Simulation summary

Q: What does MACE-MPA-0 (machine-learned potential) give for Z phase (CrNbN)?
A: The ΔH$_f$ is -0.8 eV atom⁻¹.

Experiment gives unstrained HgSe (F-43m) a highest zone-centre phonon of 132 cm⁻¹ (far-infrared reflectivity).
Task: estimate the r²SCAN result for zinc-blende HgSe in F-43m (+1.5% biaxial strain in the (001) plane, other dimensions held) (remark: without LO-TO splitting).
Answer: highest-frequency Γ mode without LO–TO splitting 107 1/cm

Q: What does GGA-PBEsol give for CoFeN2 in P-4m2 (+2.4% biaxial strain in the (001) plane, other dimensions held)?
A: The computed band gap E$_g$ is 0.0 eV.

Q: What does revPBE give for a two-dimensional crystal of ZrTe$_2$ (zirconium ditelluride) (+1.5% in-plane biaxial strain)?
A: The electronic density of states near the Fermi level (within about 0.2 eV) is 0.223 states/eV per atom and the average in-plane stress (tensile positive) is 0.689 N/m.

Task: estimate the GGA-PBE result for ZrHfSn$_2$O$_6$ in P4mm.
Answer: m$_e$* 0.34 m_e

Q: What does PET-MAD-S 1.6 (machine-learned potential) give for TiZrSi$_2$ in Pmn2$_1$ (under uniaxial strain of -1% in the [001] direction)?
A: The strain energy E$_s$ is 1.355 meV per atom and the uniaxial tensile stress (negative in compression) is -2.638 GPa.

Task: estimate the r²SCAN result for CdHgSTe in Pmm2 (-1% biaxial strain in the (001) plane).
Answer: lattice constant a 4.385 angstrom, unit-cell edge length b 4.390 angstrom, unit-cell edge length c 6.275 angstrom, mass density 6.497 g/cm^3, average nearest-neighbor distance 2.644 angstrom and smallest first-neighbour distance of cadmium 2.578 angstrom

Task: estimate the GGA-PBEsol result for PtCo$_2$Fe$_3$ in P4/mmm (-2.25% equibiaxial strain in (001), other strain components zero).
Answer: net spin moment 1.9 μB per atom